Calculated properties

In experiments on ZnSeO3 (Pbca), a = 6.225, b = 11.976, c = 7.188 Å (diffraction, on the paper's own axes). Within rVV10, zinc selenite [Pbca] is found to have a lattice constant a of 6.291 Å, a lattice constant b of 12.213 Å and a lattice constant c of 7.171 Å. In the lab, CoBr2 (P-3m1) shows a = 3.728 Å (CdI2 type). Within B3LYP, CoBr2 [P-3m1] (remark: it relaxed far from the starting structure) is found to have a lattice constant a of 3.846 Å and a lattice constant c of 9.086 Å. As measured, Y2O3 (Ia-3) has a = 10.6 Å (bixbyite, phase in directionally solidified NiO-Y2O3 eutectic, X-ray diffraction). Within vdW-DF3-opt2, cubic yttrium oxide is found to have a lattice constant a of 10.595 Å. As measured, YbTe (Fm-3m) has a = 6.375 Å (rock salt). Within vdW-DF2, rock-salt ytterbium telluride is found to have a lattice constant a of 6.505 Å. When SrSn2Se4 (Fdd2) is measured, a = 21.892, b = 21.893, c = 13.547 Å (293 K, diffraction, on the paper's own axes). Within DFT (PBE), SrSn₂Se₄ [Fdd2] is found to have a lattice constant a of 21.658 Å, a lattice constant b of 21.868 Å and a lattice constant c of 14.772 Å. When GdAlO3 (Pnma) is measured, a = 5.29, b = 7.44, c = 5.25 Å (powder XRD, on the paper's own axes). gadolinium aluminate perovskite [Pnma] was studied in rVV10, where its lattice constant a equals 5.382 Å, its lattice constant b equals 7.531 Å and its lattice constant c equals 5.306 Å. Experiment gives Na3SbS4 (P-421c) a = 7.163, c = 7.295 Å (tetragonal, synchrotron powder XRD). Within r2SCAN0, tetragonal Na3SbS4 [P-421c] is found to have a lattice constant a of 7.119 Å and a lattice constant c of 7.327 Å. Within SCAN, Ba2V4Te3O18 [C2/c] is found to have a lattice constant a of 19.840 Å, a lattice constant b of 5.625 Å, a lattice constant c of 14.777 Å and a cell angle β of 99.13 degrees. In the lab, KV4O10 (Cmcm) shows a = 3.678, b = 11.612, c = 18.633 Å (diffraction, on the paper's own axes). KV₄O₁₀ [Cmcm] was studied in revTPSS, where its lattice constant a equals 3.680 Å, its lattice constant b equals 11.554 Å and its lattice constant c equals 19.078 Å. In the lab, BeI2 (I41/acd) shows a = 12.19, c = 21.325 Å (diffraction). BeI2 [I41/acd] was studied in r2SCAN+rVV10, where its lattice constant a equals 12.158 Å and its lattice constant c equals 21.407 Å. In the lab, AuTeI (P21/c) shows a = 7.313, b = 7.624, c = 7.255 Å (crystal structure determination, on the paper's own axes). Within revTPSS, AuTeI [P2₁/c] is found to have a lattice constant a of 7.798 Å, a lattice constant b of 7.652 Å, a lattice constant c of 7.280 Å and a cell angle β of 105.28 degrees. In experiments on Li2Pd3B (P4332), a = 6.753 Å. Within AM05, Li₂Pd₃B [P4₃32] is found to have a lattice constant a of 6.728 Å. Within PBE+D3, Tl₂Hg₃Se₄ [C2/c] is found to have a lattice constant a of 12.010 Å, a lattice constant b of 7.011 Å, a lattice constant c of 13.276 Å and a cell angle β of 116.65 degrees. HfAg [P4/nmm] was studied in r2SCAN-L, where its lattice constant a equals 3.429 Å and its lattice constant c equals 6.655 Å. Experimentally, ZnAs2 (P21/c) has a = 9.287, b = 7.691, c = 8.01 Å (X-ray diffraction, on the paper's own axes). monoclinic zinc diarsenide was studied in r2SCAN0, where its lattice constant a equals 9.251 Å, its lattice constant b equals 7.687 Å, its lattice constant c equals 7.993 Å and its cell angle β equals 102.47 degrees. In experiments on MnPtGa (P63/mmc), a = 4.331, c = 5.574 Å (300 K, neutron powder diffraction). hexagonal MnPtGa [P63/mmc] was studied in optB88-vdW, where its lattice constant a equals 4.345 Å and its lattice constant c equals 5.529 Å.